Computed values

Ti3CN2 [Immm] / WC (remark: doubtful: it includes the strain energy of another functional's geometry) / heat of formation -1.64 eV/atom
Nb6HgSn [No. 200] / PBEsol (remark: doubtful: it includes the strain energy of another functional's geometry) / heat of formation -0.05 eV/atom
YAgCoF6 [No. 150] / PBE+U / heat of formation -2.98 eV/atom
Cd2HfSnO6 [No. 83] / PBE (remark: doubtful: it includes the strain energy of another functional's geometry) / heat of formation -1.86 eV/atom
ZrTi3O8 [No. 156] / PBE / heat of formation -3.07 eV/atom
Mg4TeSeS2 [No. 8] / PBEsol / heat of formation -1.19 eV/atom
germanium(II) telluride (GeTe) [No. 62] / r2SCAN (remark: doubtful: it includes the strain energy of another functional's geometry) / heat of formation 0.00 eV/atom; vs experiment: GeTe (R3m): formation enthalpy = -49.6 kJ/mol (at 298 K)
Ni3ZnN [No. 221] / rSCAN (remark: doubtful: it includes the strain energy of another functional's geometry) / heat of formation -0.19 eV/atom
Co2Cu2InAl [No. 187] / AM05 (remark: doubtful: it includes the strain energy of another functional's geometry) / heat of formation 0.03 eV/atom
CoNiC2O6 [No. 148] / vdW-DF-cx (remark: doubtful: it includes the strain energy of another functional's geometry) / heat of formation -1.29 eV/atom
TiSiO4 [Ima2] / MACE-MPA-0 (machine-learned potential) / heat of formation -3.03 eV/atom
zirconium orthogermanate (ZrGeO4) [No. 119] / LDA / heat of formation -2.81 eV/atom
TiFeO3 [R3c] / PBEsol (remark: doubtful: it includes the strain energy of another functional's geometry) / heat of formation -2.25 eV/atom; vs experiment: TiFeO3 (ilmenite, R-3): formation enthalpy = -2.564 eV/atom (298 K)
SrTiO3 [P4mm] / LDA / heat of formation -3.54 eV/atom; vs experiment: SrTiO3 (cubic, Pm-3m): formation enthalpy = -1670.7 kJ/mol (298 K)
VTaSe4 [P-6m2] / PBE+rVV10L (remark: doubtful: it includes the strain energy of another functional's geometry) / heat of formation -0.74 eV/atom
trizinc diphosphide (Zn3P2) [No. 206] / PBE+D3(BJ) (remark: doubtful: it includes the strain energy of another functional's geometry) / heat of formation -0.12 eV/atom; vs experiment: Zn3P2 (P42/nmc): formation enthalpy = -173 kJ/mol (give or take 0.022, from black phosphorus, at 298 K, from electromotive forces of galvanic cells)
Li5InN2Te [No. 123] / PET-OMat-S (machine-learned potential) / heat of formation -0.42 eV/atom
Sn3GeSi3 [No. 8] / PET-OMAD-S (machine-learned potential) / heat of formation 0.10 eV/atom
Ba2ZrHfO6 [P4/mmm] / MS2 (remark: doubtful: it includes the strain energy of another functional's geometry) / heat of formation -3.55 eV/atom
TaNbMo4 [No. 216] / SevenNet-0 (machine-learned potential) / heat of formation -0.11 eV/atom
Pb3HfSn2S9 [No. 65] / LDA (remark: doubtful: it includes the strain energy of another functional's geometry) / heat of formation -0.49 eV/atom
SnGe3Se2Te2 [No. 12] / r2SCAN / heat of formation -0.12 eV/atom
GaAlO3 [No. 8] / PBE (remark: doubtful: it includes the strain energy of another functional's geometry) / heat of formation -2.38 eV/atom
BaSrRuHfO6 [No. 216] / r2SCAN (remark: doubtful: it includes the strain energy of another functional's geometry) / heat of formation -2.89 eV/atom